At the mBEEF level, NbZrGe (P4/nmm, #129) shows an average volume per atom of 18.3 Å^3/atom.
According to rSCAN, RhMnHf2 (P4/mmm, #123) has a D(E) averaged from about 0.2 eV below to about 0.2 eV above E_F of 0.260 states/eV per atom.
According to GGA-PBEsol, Mo2VS4 (C2/m, #12) (ε_[001] = +1.2%, uniaxial) has a longest S–neighbour distance in the first coordination sphere of 2.557 angstrom and a ⟨ε_⊥⟩ of -0.332 %.
At the r²SCAN level, AgAlS2 (P3m1) (+3% shear strain between [1-100] and [0001]) (remark: doubtful) shows a hole eff. mass (directional harmonic avg.) of 0.725 m0.
According to mTASK, SnInAu6 (P-6m2, #187) has a 589 nm reflectivity of 73.92 %, an index of refraction at 589 nm of 1.595, an Im(ñ) at 589 nm of 4.211, an index of refraction at 193 nm of 1.353 and an Im(ñ) at 193 nm of 1.690.
According to GGA-PBEsol, chalcopyrite GaAgS2 ((100) biaxial strain, ε = +0.8%) has a hole eff. mass (directional harmonic avg.) of 0.355 m0, an E_strained − E_unstrained of 0.501 meV atom⁻¹ and an average in-plane normal stress (+ tensile, − compressive) of 0.518 GPa.
At the r²SCAN level, Ga2Al5As4Bi3 (R3m) shows a G_H of 33.59 GPa, a Young's modulus E in the Hill approximation of 84.41 GPa, a C11 of 107.6 GPa, a C12 of 35.75 GPa, a C13 of 28.28 GPa and a C33 of 120.7 GPa.
At the r²SCAN level, D022 Pd3Ta ((110) biaxial strain, ε = +0.5%) shows an average volume per atom of 15.3 Å^3/atom. As measured, unstrained Pd3Ta (I4/mmm) has a volume of 15.01 Å³/atom (diffraction).
According to GGA-PBEsol, MnAg2TeO6 (R3, #146) has an energy at which optical absorption first reaches 10 per micrometre of 1.569 eV, a 589 nm reflectivity of 33.61 %, an index of refraction at 589 nm of 2.932, an Im(ñ) at 589 nm of 1.485, an index of refraction at 193 nm of 1.786 and an Im(ñ) at 193 nm of 0.930.
According to DFT-LDA, AlFeRuCr (F-43m, #216) has a formation energy from the elements of -0.24 eV atom⁻¹.
At the PBEsol+SOC level, Mn2NbHf (P4/mmm, #123) shows a D(E) averaged from about 0.2 eV below to about 0.2 eV above E_F of 0.805 states/eV per atom, a maximum local spin moment of 0.261 Bohr magnetons and a highest atom-resolved orbital moment m_L in absolute value of 0.006 Bohr magnetons.
At the GLLB-SC level, GeSiO4 (Fdd2) (+3% uniaxial strain along [001]) shows an average electron effective mass of 0.55 m0.